DFT results

With Stillinger-Weber (force field), we obtain for trigonal CdZnSSe [P3m1] a VRH shear modulus G of 35.09 GPa, a Young's modulus E in the Hill approximation of 89.99 GPa, a C11 of 115.8 GPa, a C12 of 48.40 GPa, a C13 of 41.56 GPa and a C33 of 125.1 GPa.
With vdW-DF2, we obtain for trigonal Ga3Ni2 [P-3m1] a mean atomic volume of 15.9 Å3/atom. Experiment gives Ga3Ni2 (P-3m1) a volume of 13.89 Å³/atom (diffraction).
With PBEsol, we obtain for trigonal divanadium carbide [P-3m1] (cell parameters taken from Nb2C) an ab-plane ρ × λ of 20.14 10⁻¹⁶ Ω m² and a c-axis resistivity–mean free path product of 22.75 10⁻¹⁶ Ω m².
With r2SCAN, we obtain for gamma-titanium aluminide (+1.5% biaxial strain parallel to (001)) a mean atomic volume of 16.3 Å3/atom.